Relaxed structures from a DFT study of W on La's site in LaAlO3 (R-3c)

They can include metastable forms and reference structures, such as a clean host or a free molecule. Learned potentials proposed many of the starting structures, and made any amorphous part.

A periodic cell (Al40La39O120W, charge -2, atomic moments summing to 2.6 μB), relaxed in r2SCAN:
200
Lattice="-2.6844 -4.6495 13.1107 8.0532 7.7492 8.7405 -13.4219 1.5498 4.3702" pbc="T T T"
La -5.371 0.021 3.276
O -2.92 0.004 3.289
O 1.442 2.511 3.263
Al -8.063 1.567 4.378
Al -2.655 1.553 4.351
La -2.627 -1.472 5.403
La -0.026 3.03 5.386
O -2.594 3.143 5.449
O 2.866 3.145 5.412
O -6.793 0.668 5.489
O -4.118 0.934 5.465
O -9.467 0.972 5.496
La -5.344 3.105 5.451
O -1.471 0.759 5.585
O 1.34 1.009 5.621
Al 0.003 0.032 6.51
Al 2.672 4.648 6.547
Al -5.353 0.005 6.553
Al -2.688 4.652 6.56
W -13.084 0.831 7.546
O -1.245 -0.963 7.6
O -9.246 -0.626 7.609
O -3.927 -0.647 7.615
La -2.683 1.57 7.636
O -9.334 3.686 7.613
O 1.417 3.713 7.63
O -6.644 3.995 7.64
O -1.269 3.976 7.626
O 4.09 3.983 7.626
La 5.368 6.203 7.65
O -6.596 -0.922 7.657
O -10.965 1.498 7.696
O -5.511 1.544 7.679
O -0.154 1.503 7.739
La -8.022 1.577 7.654
O -3.962 3.752 7.652
O 2.523 6.179 7.68
Al -8.041 -1.538 8.744
Al -2.683 -1.54 8.722
Al -10.786 3.096 8.742
Al -5.369 3.117 8.75
Al -0.002 3.105 8.736
O -13.293 0.089 9.672
O 6.537 7.095 9.703
O -4.122 -2.137 9.83
La -10.747 0.023 9.828
O -7.891 0.025 9.812
La -5.362 0.022 9.835
O -2.517 0.047 9.775
La -0.002 0.009 9.819
O -9.46 2.213 9.83
O -6.785 2.486 9.848
La -8.068 4.658 9.835
O -5.228 4.687 9.809
La -2.692 4.66 9.844
O 0.152 4.692 9.785
La 2.693 4.662 9.832
O 1.234 7.155 9.835
O -1.427 -2.423 9.853
O -4.109 2.237 9.86
O 1.257 2.232 9.869
O -1.424 2.513 9.867
O -1.447 6.867 9.88
O 3.899 6.861 9.865
Al -5.372 -3.088 10.93
Al -8.052 1.557 10.926
Al -2.686 1.568 10.924
Al 2.677 1.556 10.925
Al -5.374 6.213 10.935
Al -0.006 6.207 10.925
Al 5.36 6.237 10.915
O -3.938 -3.757 11.944
O -0.157 -1.562 12.047
La -8.042 -1.548 12.031
La -2.694 -1.533 12.017
O -9.318 0.631 12.008
O -3.954 0.635 11.984
O 1.418 0.628 12.009
O -12.016 0.834 11.974
O -6.633 0.9 12.002
O -1.265 0.897 11.996
La -10.745 3.106 12.014
O -8.2 3.087 12.05
La -5.373 3.135 12.039
La 0.001 3.101 12.017
O 2.539 3.086 12.049
O -6.658 5.294 11.991
O -1.252 5.252 12.001
O 4.111 5.278 12.012
O -3.938 5.54 11.989
O 1.426 5.546 11.99
O -5.486 7.748 12.037
La -2.7 7.759 12.013
La -13.422 -1.551 12.052
O -10.869 -1.586 12.076
O -5.521 -1.562 12.056
O -2.848 3.083 12.069
O -0.167 7.727 12.067
Al -2.716 -4.615 13.12
Al -10.739 0 13.11
Al -5.373 0.017 13.108
Al -0.004 -0.001 13.112
Al -8.057 4.667 13.114
Al -2.687 4.664 13.12
Al 2.698 4.662 13.11
O -2.599 -2.978 14.054
O -2.487 6.265 14.134
La -10.739 -3.087 14.21
O -7.903 -3.059 14.164
O -9.477 -0.866 14.231
O -4.102 -0.815 14.209
O -12.162 -0.619 14.222
O -6.796 -0.592 14.224
O -1.42 -0.607 14.212
La -2.692 1.537 14.208
O -10.61 1.581 14.16
La -8.057 1.567 14.21
O -5.222 1.611 14.151
O 0.15 1.581 14.17
La 2.683 1.561 14.202
O -6.796 3.786 14.231
O -1.414 3.778 14.229
O 3.94 3.76 14.226
O -9.475 4.025 14.22
O 1.266 4.035 14.202
O -7.957 6.226 14.178
La 0.034 6.203 14.192
O 2.832 6.225 14.173
La -5.295 -3.11 14.275
O -4.091 4.058 14.251
La -5.385 6.303 14.265
O -4.094 8.498 14.268
Al -2.701 -1.572 15.308
Al -13.429 -1.539 15.313
Al -8.058 -1.54 15.296
Al -5.372 3.116 15.302
Al 0.013 3.107 15.292
Al -2.59 7.728 15.283
O -14.686 -2.477 16.378
O -9.34 -2.476 16.364
O -4.063 -2.272 16.378
O -12.006 -2.21 16.37
O -6.677 -2.204 16.385
La -10.752 -0.004 16.403
O -8.224 -0.015 16.432
La -5.351 -0.018 16.385
O -2.803 0.017 16.402
La -0.015 0.004 16.387
O -6.647 2.171 16.362
O -1.252 2.201 16.392
O -9.324 2.441 16.366
O -3.955 2.426 16.375
O 1.436 2.445 16.351
La -2.646 4.585 16.386
O -0.121 4.642 16.416
O 5.206 4.616 16.442
La -8.067 4.66 16.379
La 2.701 4.662 16.381
O -3.81 6.65 16.416
O -6.647 7.084 16.38
O -5.543 4.597 16.479
Al -2.683 1.543 17.487
Al -8.057 1.56 17.479
Al 2.68 1.558 17.476
Al -5.372 6.124 17.53
O -10.556 -1.511 18.534
O -7.898 3.142 18.53
O -2.548 3.125 18.548
O 2.826 3.142 18.518
La -13.521 -1.56 18.629
O -12.162 0.665 18.59
O -6.799 0.694 18.605
O -1.431 0.665 18.597
O -4.111 0.926 18.585
O -9.48 0.955 18.597
O 1.253 0.952 18.581
La -5.376 3.076 18.585
La 0.009 3.108 18.583
O 1.247 5.318 18.611
O -6.798 5.611 18.612
O -1.44 5.591 18.567
O -4.147 5.317 18.674
Al -10.751 -0.001 19.662
Al -8.054 4.664 19.666
Al -2.684 4.653 19.679
O -9.311 3.71 20.739
O 1.428 3.714 20.745
O -6.62 3.985 20.73
O -1.241 3.995 20.719
O -10.901 1.522 20.799
O -5.509 1.531 20.794
La -2.682 1.531 20.753
La -8.06 1.55 20.761
O -3.924 3.705 20.777
Al -5.368 3.101 21.854
Al 0.002 3.114 21.853
O -6.798 2.484 22.944
O -5.227 4.684 22.91
O -9.48 2.232 22.963
La -8.062 4.657 22.956

A periodic cell (Al40La39O120W, atomic moments summing to 0.9 μB), relaxed in r2SCAN:
200
Lattice="-2.6844 -4.6495 13.1107 8.0532 7.7492 8.7405 -13.4219 1.5498 4.3702" pbc="T T T"
W 0.612 0.587 2.931
O 1.488 2.434 3.177
O -2.883 -0.038 3.289
O -1.035 1.984 3.325
Al -8.054 1.538 4.357
Al -2.629 1.482 4.35
O 1.1 0.811 5.112
O -9.558 0.87 5.361
O -4.18 0.938 5.393
La -5.362 3.085 5.448
O -2.529 3.111 5.379
O -6.859 0.645 5.537
O -7.993 3.088 5.46
La -0.01 3.081 5.465
O 2.722 3.062 5.484
O -1.564 0.637 5.634
O -12.322 0.794 5.767
Al -5.359 -0.016 6.54
Al -0.024 -0.026 6.467
Al -2.673 4.638 6.537
Al 2.679 4.64 6.552
O -9.263 -0.667 7.547
O -3.897 -0.671 7.564
La -8.014 1.534 7.639
La -2.679 1.518 7.627
O -0.007 1.562 7.562
O -6.574 3.969 7.552
O -1.217 3.981 7.57
O 4.145 3.968 7.567
O -6.584 -0.923 7.695
O -5.471 1.518 7.668
O -10.799 1.552 7.651
O -3.896 3.711 7.669
O 1.467 3.784 7.727
La 5.357 6.186 7.659
O -1.193 -0.881 7.765
O -9.244 3.759 7.757
Al -2.684 -1.562 8.722
Al -5.367 3.089 8.726
Al 0.009 3.092 8.72
Al 8.023 7.731 8.735
Al -10.659 3.109 8.788
O -1.456 2.401 9.727
O 1.216 7.071 9.747
O 6.525 7.077 9.691
O -4.154 -2.218 9.751
La -10.801 -0.019 9.818
O -7.959 0.012 9.799
La -5.37 -0.013 9.824
O -2.627 -0.022 9.842
La -0.004 -0.002 9.806
O -6.853 2.462 9.761
La -2.684 4.625 9.809
O 0.064 4.629 9.837
La -8.021 4.665 9.845
O -5.291 4.659 9.787
La 2.694 4.658 9.843
O -1.483 -2.468 9.918
O -13.375 -0.109 9.937
O -9.558 2.186 9.939
O -4.156 2.214 9.912
O 1.222 2.192 9.883
O -1.466 6.843 9.889
O 3.889 6.843 9.885
Al -8.057 1.537 10.923
Al -2.681 1.537 10.916
Al -5.353 6.189 10.934
Al 0.001 6.188 10.914
Al 5.397 6.208 10.933
O -3.878 -3.771 11.925
O -11.917 0.937 11.883
O -6.572 0.883 11.924
O -1.212 0.878 11.926
O -3.896 5.483 11.898
O 1.447 5.524 11.949
O -10.839 -1.558 12.018
La -8.044 -1.555 12.008
O -5.434 -1.562 12.019
O -0.098 -1.568 12.027
La -2.683 -1.543 11.975
O -8.134 3.081 12.031
La -5.365 3.098 12.016
O -2.736 3.079 12.018
La 0.002 3.101 12.004
O 2.572 3.076 12.026
O 4.123 5.268 12.047
La -2.664 7.714 11.964
O -0.081 7.747 12
La 2.69 7.729 12.014
O -9.246 0.626 12.092
O -3.892 0.644 12.1
O 1.465 0.629 12.072
La -10.721 3.111 12.07
O -6.589 5.288 12.06
O -1.229 5.32 12.085
O -5.382 7.705 12.096
Al -10.735 -0.002 13.09
Al -5.376 -0.011 13.107
Al -0.007 0.002 13.098
Al -8.046 4.645 13.107
Al 2.684 4.641 13.105
Al -2.702 4.658 13.096
O -12.222 -0.632 14.113
O -6.858 -0.644 14.113
O -1.497 -0.619 14.135
O -9.518 3.987 14.141
O -4.144 3.981 14.127
La 5.426 6.193 14.129
O -2.69 6.251 14.15
La -5.369 -3.152 14.223
O -7.969 -3.105 14.198
O -2.62 -3.097 14.214
O -10.648 1.548 14.185
La -8.054 1.549 14.195
La 2.686 1.543 14.19
O -5.295 1.552 14.189
La -2.692 1.591 14.183
O 0.078 1.57 14.17
O 1.223 4.003 14.152
O -7.983 6.198 14.17
La -0.008 6.19 14.194
O 2.778 6.203 14.175
O -9.536 -0.907 14.279
O -4.191 -0.909 14.305
O 3.901 3.742 14.261
O -6.827 3.769 14.267
O -1.466 3.801 14.273
La -5.405 6.226 14.269
Al -13.42 -1.561 15.285
Al -8.039 -1.559 15.284
Al -2.722 -1.47 15.259
Al -10.741 3.09 15.299
Al -5.369 3.1 15.286
Al -0.003 3.103 15.288
Al -2.688 7.721 15.308
O -11.934 -2.205 16.291
O -6.506 -2.198 16.281
O -9.284 2.423 16.319
O -3.909 2.416 16.313
O 1.45 2.407 16.313
O -6.642 6.987 16.312
La -10.723 -0.005 16.369
O -8.126 -0.013 16.384
La -5.404 0.036 16.396
O -2.811 -0.042 16.42
La 0.034 0.034 16.378
O -6.602 2.207 16.443
O -1.234 2.168 16.416
O -5.43 4.626 16.388
La -2.694 4.632 16.403
O -0.091 4.623 16.41
La 2.698 4.647 16.368
O 5.299 4.637 16.381
La -8.038 4.661 16.385
O -14.626 -2.493 16.478
O -9.241 -2.451 16.468
O -3.86 6.794 16.474
Al -8.062 1.543 17.476
Al -2.688 1.537 17.48
Al 2.693 1.547 17.481
Al -5.373 6.223 17.466
Al -0.003 6.193 17.475
La -13.386 -1.553 18.528
O -9.524 0.875 18.494
O -4.142 0.923 18.531
O 1.225 0.854 18.489
O -6.83 5.482 18.499
O -1.464 5.558 18.511
O -6.826 0.643 18.623
O -1.455 0.645 18.619
O -7.983 3.073 18.579
La -5.379 3.119 18.566
O -2.563 3.099 18.551
La 0.007 3.097 18.569
O 2.751 3.098 18.56
O -4.141 5.274 18.632
O 1.218 5.313 18.645
O -12.209 0.682 18.665
Al -10.728 -0.009 19.669
Al -8.056 4.638 19.657
Al -2.682 4.643 19.658
Al 2.686 4.642 19.661
La -8.043 1.543 20.744
La -2.676 1.536 20.744
O -0.072 1.554 20.732
O -6.597 3.967 20.695
O -1.219 3.991 20.688
La -5.379 6.19 20.741
O -10.79 1.538 20.769
O -5.476 1.52 20.771
O -3.903 3.724 20.805
O -9.279 3.757 20.82
O 1.471 3.753 20.82
Al -5.368 3.086 21.84
Al 0.002 3.094 21.843
O -6.828 2.45 22.89
La -8.058 4.635 22.929
O -5.27 4.641 22.936
La -2.678 4.642 22.926
O -9.499 2.238 23.035

A periodic cell (Al40La39O120W, charge +2, atomic moments summing to 0.9 μB), relaxed in r2SCAN:
200
Lattice="-2.6844 -4.6495 13.1107 8.0532 7.7492 8.7405 -13.4219 1.5498 4.3702" pbc="T T T"
O 1.571 2.552 3.148
O -1.017 1.785 3.273
O -2.65 -0.076 3.407
W -0.53 -0.277 3.701
Al -13.345 1.598 4.433
Al -8.025 1.558 4.366
Al -2.7 1.563 4.393
O 1.024 0.645 4.962
O -1.404 0.593 5.395
O -9.325 0.708 5.414
O -6.705 0.725 5.438
O -2.476 3.11 5.38
La 0.047 3.102 5.413
O -4.054 0.896 5.489
O 2.626 3.012 5.532
O -7.994 3.092 5.488
La -5.39 3.123 5.48
Al -10.765 0.107 6.536
Al -5.39 0.019 6.564
Al -0.02 0.004 6.571
Al 2.668 4.648 6.563
O -0.015 1.599 7.505
O -10.526 1.66 7.504
O -6.746 -0.842 7.592
La -8.059 1.566 7.636
O -3.907 3.722 7.645
O -6.576 3.991 7.582
O -1.248 4 7.609
O 4.093 3.956 7.633
La 5.337 6.201 7.578
O -9.509 -0.76 7.715
O -1.301 -0.789 7.674
O -4.027 -0.724 7.676
O -5.452 1.537 7.685
La -2.723 1.554 7.702
O 1.417 3.86 7.727
O -9.232 3.88 7.784
Al -10.758 3.094 8.642
Al -5.37 3.113 8.742
Al -0.004 3.123 8.717
Al -8.079 -1.536 8.751
Al -2.687 -1.543 8.768
O -1.437 2.39 9.722
O -1.357 -2.371 9.792
La -10.736 0.041 9.785
O -7.975 0.044 9.794
O -2.64 0.011 9.838
O -13.54 0.06 9.772
O 1.25 2.237 9.847
O -6.841 2.483 9.798
La -8.068 4.661 9.829
O -5.229 4.686 9.801
La -2.675 4.674 9.83
La 2.649 4.672 9.833
O -1.329 6.932 9.777
O 4.148 7 9.806
O -4.027 -2.304 9.887
La -5.386 -0.007 9.851
La -0.008 0.018 9.86
O -9.595 2.234 9.919
O -4.133 2.232 9.889
O 0.046 4.64 9.883
O 1.396 6.986 9.851
O 7.006 7.193 10.336
Al -8.074 1.561 10.924
Al -2.685 1.562 10.927
Al 2.675 1.562 10.925
Al -5.37 6.214 10.95
Al 0.008 6.216 10.926
Al 5.352 6.186 10.942
Al -5.375 -3.096 10.952
O -11.99 0.892 11.878
O -1.228 0.905 11.942
O 0.005 7.802 11.948
O -10.869 -1.55 12.038
La -8.048 -1.55 12.02
O -5.431 -1.541 12.03
La -2.669 -1.542 12.021
O -0.118 -1.548 12.031
O -9.297 0.646 12.039
O 1.438 0.642 12.02
O -6.609 0.881 11.959
La -5.366 3.116 12.018
O -2.726 3.14 11.978
La -0.013 3.131 12.025
O 2.562 3.09 12.043
O -6.648 5.294 11.998
O 4.026 5.347 11.957
O -3.983 5.543 12.036
O 1.356 5.5 12.049
La -2.647 7.785 12
La 2.622 7.754 12.033
La -13.43 -1.568 12.073
O -3.915 0.69 12.109
O -8.165 3.086 12.055
La -10.692 3.153 12.067
O -1.324 5.458 12.07
O -5.58 7.737 12.14
O -4.076 -3.884 12.154
Al -10.728 0.019 13.09
Al -5.368 -0.003 13.127
Al 0.001 0.023 13.107
Al -8.027 4.677 13.117
Al -2.707 4.674 13.119
Al 2.661 4.654 13.112
O -2.444 -2.948 14.002
O -3.857 8.519 13.987
O -6.805 -0.677 14.149
O -10.627 1.599 14.148
O -4.092 3.909 14.146
La -10.708 -3.084 14.189
O -7.977 -3.099 14.221
La -5.32 -3.093 14.204
O -9.477 -0.853 14.239
O -12.145 -0.605 14.184
O -1.456 -0.529 14.177
La -8.045 1.549 14.184
O -5.317 1.54 14.228
La -2.697 1.567 14.198
O 0.139 1.598 14.164
La 2.684 1.557 14.202
O -6.794 3.798 14.238
O -1.388 3.822 14.201
O 4.01 3.825 14.178
O -9.465 4.051 14.215
La -0.029 6.224 14.216
O 2.781 6.226 14.189
O -7.85 6.288 14.183
La -5.303 6.282 14.183
O -4.149 -0.92 14.336
O 1.313 3.989 14.251
La 5.254 6.12 14.315
O -2.726 6.166 14.348
Al -2.611 -1.603 15.272
Al -13.42 -1.526 15.276
Al -8.031 -1.536 15.286
Al -5.368 3.138 15.281
Al 0.005 3.106 15.29
O -14.767 -2.432 16.23
O -6.538 -2.261 16.319
O -1.321 2.208 16.349
O -9.304 2.434 16.342
O -5.389 4.778 16.314
O -9.287 -2.36 16.433
O -12.021 -2.232 16.375
La -10.725 0.004 16.379
O -8.077 0.02 16.376
La 0.029 0.024 16.36
La -5.389 0.087 16.379
O -3.979 2.419 16.371
O 1.369 2.42 16.411
La -8.077 4.612 16.383
La -2.642 4.606 16.376
O -0.125 4.636 16.419
La 2.644 4.643 16.418
O 5.291 4.673 16.379
O -4.308 7.471 16.384
O -2.866 -0.094 16.466
O -6.633 2.321 16.452
O -6.751 7.132 16.534
Al -2.699 1.549 17.483
Al -8.053 1.558 17.486
Al 2.685 1.561 17.47
Al -5.396 6.204 17.493
O 1.29 0.794 18.544
O -9.479 0.853 18.502
O -2.574 3.147 18.532
O 1.348 5.396 18.538
O -3.994 5.498 18.468
La -13.404 -1.555 18.569
O -12.167 0.699 18.619
O -6.775 0.68 18.603
O -1.406 0.717 18.597
O -4.102 0.944 18.593
O -7.991 3.091 18.597
La -5.374 3.11 18.588
La -0.009 3.114 18.581
O 2.747 3.09 18.602
O -6.713 5.439 18.585
O -1.323 5.503 18.652
Al -10.726 0.022 19.671
Al -5.345 0.006 19.665
Al -8.058 4.642 19.682
Al -2.68 4.683 19.655
O -4.045 3.818 20.648
O -10.769 1.599 20.724
La -2.676 1.573 20.748
O 1.317 3.86 20.715
O -5.507 1.547 20.795
La -8.06 1.573 20.772
O -0.034 1.572 20.753
O -9.375 3.852 20.766
O -1.359 3.93 20.807
O -6.7 3.958 20.796
Al -5.369 3.119 21.846
Al 0.022 3.122 21.85
O -5.197 4.702 22.878
O -9.432 2.267 22.954
O -6.741 2.481 23.022
La -8.065 4.665 22.967

A periodic cell (Al16La15O48W, charge +3), relaxed in r2SCAN with forces of up to 0.15 eV/Å left:
80
Lattice="-5.3688 3.0997 8.7405 -5.3688 -3.0997 -8.7405 0 -6.1993 8.7405" pbc="T T T"
W -5.377 -3.121 -6.111
O -5.127 -4.744 -3.124
O -6.907 -2.524 -3.122
O -4.095 -2.098 -3.122
Al -5.378 -3.124 -2.195
La -5.357 -6.172 -1.129
La -8.033 -1.617 -1.124
La -2.747 -1.578 -1.129
O -6.61 -4.072 -1.012
O -3.944 -3.711 -1.007
O -5.585 -1.589 -1.008
Al -5.406 -0.022 -0.005
O -4.094 -5.312 1.069
O -7.914 -3.135 1.064
La -5.383 -3.126 1.067
O -4.12 -0.921 1.064
O -5.084 -7.903 1.159
O -6.79 -5.732 1.182
O -2.408 -3.04 1.189
O -9.663 -0.979 1.154
O -6.923 -0.6 1.184
O -1.374 -0.474 1.16
Al -5.267 -6.188 2.174
Al -8.09 -1.682 2.174
Al -2.782 -1.497 2.176
O -6.295 -7.807 3.25
O -0.868 -1.569 3.248
O -8.962 0.004 3.242
O -3.913 -6.713 3.317
La -8.064 -4.679 3.288
O -5.603 -4.717 3.283
La -2.688 -4.675 3.293
O -9.227 -2.601 3.31
O -3.894 -2.524 3.28
O -6.649 -2.138 3.284
O -3.006 -0.064 3.318
La -5.383 -0.016 3.291
Al -2.784 -7.686 4.419
Al -10.627 -3.091 4.421
Al -5.379 -3.125 4.373
Al -2.725 1.402 4.421
O -7.807 -6.255 5.318
O -1.453 -3.652 5.32
O -6.881 0.541 5.319
La -5.355 -6.226 5.496
O -2.466 -6.186 5.478
O -9.488 -4.111 5.477
O -4.123 -4.042 5.461
O -6.8 -3.754 5.461
La -8.072 -1.599 5.493
O -5.213 -1.576 5.459
La -2.713 -1.555 5.498
O -4.179 0.929 5.481
Al -8.045 -4.702 6.521
Al -2.68 -4.643 6.522
Al -5.414 -0.027 6.523
O -9.283 -5.659 7.607
O -3.96 -5.573 7.639
O -6.652 -5.338 7.625
O -1.229 -5.229 7.612
O -8.209 -3.132 7.641
La -5.378 -3.121 7.575
O -2.829 -3.122 7.63
O -6.66 -0.917 7.626
O -3.97 -0.672 7.64
O -5.627 1.522 7.611
Al -8.046 -1.553 8.735
Al -2.684 -1.6 8.737
O -5.274 -4.667 9.802
La -7.964 -4.602 9.758
La -2.811 -4.631 9.759
O -6.768 -2.442 9.802
O -4.091 -2.26 9.808
La -5.358 -0.146 9.761
Al -5.38 -3.124 10.905
O -6.69 -4.088 11.972
O -3.894 -3.779 11.977
O -5.56 -1.512 11.976
La -5.381 -3.125 14.149
Al -5.378 -3.122 17.288

A periodic cell (Al16La15O48W, charge -1, atomic moments summing to 1.8 μB), relaxed in r2SCAN with forces of up to 0.16 eV/Å left:
80
Lattice="-5.3688 3.0997 8.7405 -5.3688 -3.0997 -8.7405 0 -6.1993 8.7405" pbc="T T T"
W -4.982 -3.593 -4.776
Al -7.993 -1.573 -4.433
O -6.534 -2.496 -3.553
O -3.991 -2.402 -3.282
O -5.396 -4.792 -3.09
Al -5.399 -3.063 -2.099
O -5.495 -1.42 -1.249
La -5.364 -6.232 -1.057
O -6.803 -3.74 -1.111
La -8.091 -1.528 -1.098
La -2.681 -1.535 -1.09
O -4.095 -3.716 -0.935
Al -5.375 -9.287 0.018
O -6.665 -5.492 0.925
O -9.365 -0.942 0.885
O -1.411 -0.82 0.921
O -4.053 -0.955 0.971
O -5.284 -7.735 1.062
O -3.985 -5.442 1.09
La -5.38 -3.092 1.118
O -6.724 -0.756 1.081
O -7.966 -3.171 1.23
O -2.544 -3.187 1.246
Al -5.375 -6.23 2.171
Al -8.067 -1.521 2.15
Al -2.621 -1.492 2.176
O -5.467 -4.521 3.123
O -8.349 0.102 3.125
O -2.883 0.123 3.094
O -6.817 -6.794 3.222
La -2.723 -4.67 3.245
La -5.323 0.024 3.235
La -8.05 -4.664 3.255
O -9.383 -2.293 3.312
O -3.948 -2.3 3.317
O -6.669 -2.125 3.34
O -4.031 -6.737 3.393
O -1.19 -2.025 3.365
Al -2.7 -7.734 4.322
Al -5.357 -3.091 4.364
O -9.423 -4.069 5.329
O -4.048 -4.047 5.348
O -6.642 0.651 5.255
La -5.383 -6.225 5.394
O -6.732 -3.907 5.402
O -1.389 -3.945 5.351
La -8.034 -1.54 5.432
La -2.67 -1.533 5.418
O -3.915 0.692 5.479
O -7.908 -6.327 5.584
O -2.591 -6.324 5.575
O -5.253 -1.649 5.588
Al -8.049 -4.653 6.535
Al -2.697 -4.657 6.525
Al -5.365 -0.011 6.534
O -8.193 -3.004 7.501
O -2.762 -2.986 7.476
O -5.458 1.639 7.468
O -9.397 -5.407 7.621
La -5.354 -3.112 7.64
O -6.778 -0.691 7.615
O -4.019 -5.382 7.662
O -1.339 -5.275 7.685
O -6.721 -5.242 7.757
O -4.097 -0.654 7.795
Al -5.372 -6.175 8.726
Al -8.051 -1.541 8.728
Al -2.697 -1.53 8.729
O -6.669 -2.468 9.653
La -8.128 -4.656 9.83
La -2.604 -4.661 9.837
O -3.967 -2.395 9.828
La -5.391 0.074 9.824
O -5.223 -4.735 9.941
Al -5.368 -3.107 10.89
O -5.491 -1.453 11.83
O -6.763 -3.852 11.957
O -4.091 -3.728 12.176
Al -5.392 -0.104 13.095
La -5.384 -3.136 14.202

A periodic cell (Al40La39O120W, charge -1, atomic moments summing to 1.8 μB), relaxed in r2SCAN:
200
Lattice="-2.6844 -4.6495 13.1107 8.0532 7.7492 8.7405 -13.4219 1.5498 4.3702" pbc="T T T"
O -2.909 0.077 3.15
La -5.348 0.014 3.252
O 1.413 2.577 3.354
Al -2.613 1.517 4.318
Al -13.415 1.551 4.391
Al -8.047 1.555 4.36
O -1.2 0.557 5.23
La -2.658 -1.541 5.426
O -6.697 0.618 5.364
La 0.001 3.048 5.379
La -5.338 3.079 5.439
O -9.399 0.842 5.477
O -3.964 0.774 5.476
O -7.859 3.037 5.526
O -2.501 2.981 5.58
O 2.847 3.003 5.559
Al -10.73 0.019 6.521
Al -5.339 -0.014 6.544
Al -2.665 4.626 6.546
Al 2.687 4.64 6.544
Al -0.015 0.017 6.642
O -11.037 1.633 7.51
O -5.491 1.61 7.544
O -0.145 1.639 7.521
O -6.668 -0.816 7.646
La -8.008 1.554 7.625
O -9.357 3.795 7.621
La 5.383 6.209 7.642
O -1.35 -0.739 7.67
O -9.343 -0.569 7.707
O -4.007 -0.62 7.739
La -2.703 1.556 7.668
O -3.985 3.832 7.652
O 1.406 3.823 7.669
O -6.679 4.032 7.726
O -1.298 4.055 7.733
O 4.088 4.053 7.716
W -13.028 1.049 8.326
Al -2.687 -1.544 8.732
Al -10.733 3.106 8.701
Al -5.359 3.101 8.735
Al 0.012 3.102 8.726
O -1.36 -2.48 9.728
O 1.303 2.134 9.746
O -9.388 2.155 9.686
O -4.041 2.163 9.735
O 6.616 6.986 9.682
O -4.062 -2.297 9.791
La -10.72 -0.003 9.825
La -5.358 -0.004 9.83
O -12.068 2.3 9.822
O -6.717 2.355 9.818
O -1.368 2.362 9.808
La -8.049 4.636 9.82
La -2.674 4.645 9.831
La 2.707 4.653 9.823
O -1.382 6.789 9.757
O 3.969 6.766 9.763
O 1.291 7.039 9.796
O -7.883 -0.076 9.92
O -2.55 -0.064 9.93
La -0.012 -0.007 9.862
O -5.208 4.584 9.916
O 0.166 4.583 9.919
O -13.412 -0.157 10.024
Al -8.047 1.546 10.905
Al -2.682 1.552 10.922
Al -5.361 6.198 10.918
Al 0.015 6.198 10.918
Al 5.438 6.24 10.929
O -10.903 -1.5 11.927
O -5.511 -1.481 11.904
O -0.15 -1.487 11.919
O -8.202 3.17 11.898
O -2.822 3.171 11.913
O 2.554 3.159 11.913
O -5.506 7.812 11.889
O -0.148 7.801 11.937
O -3.979 -3.712 12.041
La -8.036 -1.557 12.012
La -2.691 -1.563 12.029
O 1.382 0.725 12.023
O -9.376 0.754 12.015
O -4.004 0.756 12.014
La -10.719 3.1 12.024
La -5.361 3.105 12.022
La 0.006 3.105 12.015
O -6.648 5.371 12.04
O -1.269 5.365 12.044
La -2.679 7.761 11.99
O -12.081 0.944 12.131
O -6.688 0.943 12.098
O -1.299 0.949 12.083
O 4.156 5.351 12.069
O -3.959 5.606 12.072
O 1.433 5.602 12.056
Al -10.739 -0.004 13.105
Al -5.366 0.001 13.1
Al 0.004 -0.005 13.108
Al 2.706 4.646 13.104
Al -8.034 4.65 13.107
Al -2.68 4.651 13.108
O -3.992 8.324 14.008
O -9.413 -0.948 14.095
O -4.044 -0.904 14.09
O -6.764 3.67 14.114
O -1.39 3.693 14.131
O 3.958 3.668 14.146
La -5.269 -3.137 14.233
O -2.545 -3.075 14.154
O -12.102 -0.739 14.199
O -6.734 -0.732 14.19
O -1.365 -0.709 14.187
La -8.049 1.53 14.191
La -2.684 1.527 14.195
La 2.686 1.529 14.199
O -9.439 3.913 14.163
O -4.073 3.926 14.164
O 1.287 3.937 14.153
La 0.02 6.206 14.189
La -5.36 6.27 14.204
O -7.877 -3.166 14.278
O -10.581 1.476 14.29
O -5.218 1.492 14.285
O 0.161 1.494 14.278
O -7.871 6.116 14.332
O -2.521 6.129 14.311
O 2.845 6.125 14.286
Al -13.418 -1.553 15.292
Al -8.039 -1.561 15.281
Al -2.68 -1.582 15.29
Al -10.74 3.088 15.283
Al -5.368 3.103 15.277
Al 0.009 3.107 15.279
O -5.519 4.726 16.249
O -8.208 0.058 16.284
O -2.814 0.095 16.27
O -0.141 4.725 16.276
O 5.255 4.721 16.265
O -14.728 -2.379 16.352
O -9.373 -2.374 16.36
O -4.071 -2.218 16.361
La -10.741 -0.017 16.39
La -5.35 -0.02 16.359
La -0.002 0.014 16.369
O -6.672 2.289 16.404
O -1.283 2.294 16.41
O 1.402 2.504 16.433
La -8.075 4.614 16.367
La -2.663 4.633 16.377
La 2.702 4.652 16.378
O -3.981 6.962 16.434
O -12.052 -2.168 16.462
O -6.706 -2.163 16.496
O -9.358 2.487 16.452
O -3.981 2.511 16.455
O -6.525 7.273 16.463
Al -8.049 1.53 17.471
Al -2.676 1.542 17.473
Al 2.689 1.54 17.469
Al -5.396 6.091 17.483
Al 0.004 6.203 17.466
O -12.108 0.599 18.481
O -6.731 0.577 18.479
O -1.381 0.58 18.49
O -4.062 0.801 18.54
O 1.292 0.809 18.527
O -4.094 5.205 18.489
O 1.306 5.247 18.486
O -6.801 5.409 18.473
O -1.39 5.448 18.524
La -13.5 -1.568 18.582
O -9.425 0.808 18.551
La -5.373 3.047 18.566
O 2.826 3.025 18.642
La 0.012 3.093 18.566
O -7.914 3 18.668
O -2.526 3.016 18.664
Al -10.737 -0.016 19.644
Al -8.055 4.633 19.651
Al -2.683 4.636 19.654
Al 2.689 4.641 19.655
O -5.514 1.604 20.65
La -2.67 1.536 20.746
O -10.881 1.6 20.655
O -0.148 1.613 20.651
La -8.056 1.536 20.751
O -9.334 3.817 20.784
O -3.969 3.805 20.77
O 1.394 3.819 20.762
O -6.65 4.043 20.797
O -1.285 4.056 20.815
La -5.37 6.17 20.792
Al -5.361 3.087 21.833
Al 0.019 3.1 21.843
O -9.44 2.134 22.863
O -6.751 2.37 22.897
La -2.669 4.644 22.929
La -8.054 4.644 22.955
O -5.209 4.59 23
